With r²SCAN, we obtain for C13H14BClN4O4 [P-1] a r2SCAN gap without the coupling of 3.55 eV. Calculations on KLiTiTe3 [P21/m] with r²SCAN yield a r2SCAN gap without the coupling of 0.13 eV. With r²SCAN, we obtain for ZnGa2Te2S2 [C2] a r2SCAN gap without the coupling of 1.31 eV. With r²SCAN, we obtain for CsLi2Sb [Pmmn] a r2SCAN gap without the coupling of 1.29 eV. Calculations on C12H12CdI2N2 [C2/c] with r²SCAN yield a r2SCAN gap without the coupling of 2.54 eV. Calculations on Tl2MgTe2 [Ibam] with r²SCAN yield a r2SCAN gap without the coupling of 1.58 eV. Calculations on RbK2SbCl6 [R3] with r²SCAN yield a r2SCAN gap without the coupling of 3.97 eV. Experiment gives CoAs2 (P21/c) a band gap of 0.35 eV (thermal gap, approximate). With r²SCAN, we obtain for CoAs2 [Pbca] a r2SCAN gap without the coupling of 0.58 eV. Calculations on N-melilite (Y2Si3O3N4) with r²SCAN yield a r2SCAN gap without the coupling of 3.28 eV. Calculations on Hf2ON2 [P1] with r²SCAN yield a r2SCAN gap without the coupling of 2.35 eV. With r²SCAN, we obtain for Tl2ThTeO6 [Fm-3m] a r2SCAN gap without the coupling of 2.72 eV. Calculations on C3H3BrN2 [P21/c] with r²SCAN yield a r2SCAN gap without the coupling of 4.35 eV. Calculations on Ca3BiP [C2/m] with r²SCAN yield a r2SCAN gap without the coupling of 0.94 eV. Calculations on YSb3O9 [P21/m] with r²SCAN yield a r2SCAN gap without the coupling of 2.34 eV. Calculations on K2TiBr2Cl4 [I4/mmm] with r²SCAN yield a r2SCAN gap without the coupling of 2.00 eV. Calculations on NaCoSeS [R3m] with r²SCAN yield a r2SCAN gap without the coupling of 0.94 eV. Calculations on RaC2O4·H2O [C2/m] with r²SCAN yield a r2SCAN gap without the coupling of 3.63 eV. With r²SCAN, we obtain for C13H11NS2 [P-1] a r2SCAN gap without the coupling of 2.26 eV. Calculations on Tl2HfBr4Cl2 [C2/m] with r²SCAN yield a r2SCAN gap without the coupling of 3.50 eV. With r²SCAN, we obtain for Rb2KOBr [P4/mmm] a r2SCAN gap without the coupling of 0.98 eV. Calculations on Ca3MgBr6Cl2 [C2/m] with r²SCAN yield a r2SCAN gap without the coupling of 4.81 eV. Calculations on Tl3TiOF5 [P1] with r²SCAN yield a r2SCAN gap without the coupling of 3.76 eV. With r²SCAN, we obtain for Mg4GeSe6 [Cc] a r2SCAN gap without the coupling of 1.56 eV. With r²SCAN, we obtain for Rb2PbBr4 [Pbam] a r2SCAN gap without the coupling of 3.21 eV. Calculations on CuRhGeS4 [Imma] with r²SCAN yield a r2SCAN gap without the coupling of 0.66 eV. With r²SCAN, we obtain for CsRbZrO3 [C2/c] a r2SCAN gap without the coupling of 4.10 eV. Calculations on K2TiSi3O9 [R3] with r²SCAN yield a r2SCAN gap without the coupling of 3.98 eV. Calculations on Cs2Hg2Te2S [C2/m] with r²SCAN yield a r2SCAN gap without the coupling of 0.77 eV. Calculations on Cs2NaTiOF5 [I4mm] with r²SCAN yield a r2SCAN gap without the coupling of 4.45 eV. With r²SCAN, we obtain for AgTiF5 [C2/c] a r2SCAN gap without the coupling of 1.91 eV. Experiment gives CdSnO3 (Pnma) a band gap of 3.0 eV (powder). With r²SCAN, we obtain for CdSnO3 [Pnma] a r2SCAN gap without the coupling of 1.62 eV. With r²SCAN, we obtain for Na3Li5Br8 [R-3m] a r2SCAN gap without the coupling of 5.42 eV.